{"formula": "GeSb₂S₄", "sg": "No. 166", "xc": "rev-vdW-DF2", "E_f [eV per atom]": -0.2}
{"formula": "Pd3Ni3GeSi2", "sg": "Pm", "case": "+1.5% uniaxial strain along [100]", "xc": "GGA-PBEsol", "a-axis length [Å]": 6.303, "b lattice parameter [Å]": 3.347, "length of lattice vector c [Å]": 6.266, "crystal density [g cm⁻³]": 9.021, "⟨dNN⟩ [Å]": 2.348, "shortest center-to-vertex distance in the Ni coordination polyhedron [Å]": 2.278}
{"formula": "LiAuB2C2", "sg": "Imm2", "xc": "GGA-PBEsol", "density of states N(E) averaged over approximately EF ± 0.4 eV [states/eV per atom]": 0.136}
{"formula": "AlNb₄VN₆", "sg": "No. 156", "xc": "MACE-MPA-0 (machine-learned potential)", "E_f [eV per atom]": -1.0}
{"formula": "CdHg₃Se₄", "sg": "No. 215", "case": "biaxially strained by -1% in the (001) plane", "xc": "PBEsol0", "calculated E_gap [eV]": 0.0}
{"formula": "Al₄S₃Se₃", "sg": "No. 10", "xc": "TASK", "remark": "doubtful", "electron effective mass m* [m_e]": 0.34}
{"formula": "cubic perovskite barium titanate", "case": "ε_[110] = -0.8%, uniaxial", "xc": "SevenNet-l3i5 (machine-learned potential)", "remark": "without LO-TO splitting", "highest phonon wavenumber at q = 0 (without LO–TO splitting) [1/cm]": 462, "observed": "unstrained BaTiO3 (P4mm): highest zone-centre phonon = 515 cm⁻¹ (single crystal, Raman)"}
{"formula": "YIn₂AlO₆", "sg": "No. 146", "case": "ε_[0001] = +1.6%, uniaxial", "xc": "r²SCAN", "electron effective mass m* [m_e]": 0.32}
{"formula": "CdHgPBr", "sg": "Pmm2", "case": "+1.5% uniaxial strain along [010]", "xc": "GGA-PBEsol", "calculated E_gap [eV]": 0.9}
{"formula": "Al8P3As5", "sg": "Pm", "case": "-3.6% uniaxial strain along [001], other dimensions held", "xc": "LDA", "electron effective mass m* [m_e]": 0.31}
{"formula": "nickel oxide", "sg": "No. 131", "case": "constrained to the CuO lattice", "xc": "LDA", "net magnetic moment μ [μ_B/atom]": 0.0}
{"formula": "GeSi11", "sg": "P3m1", "xc": "GGA-PBEsol", "calculated direct gap Eg,dir [eV]": 0.826}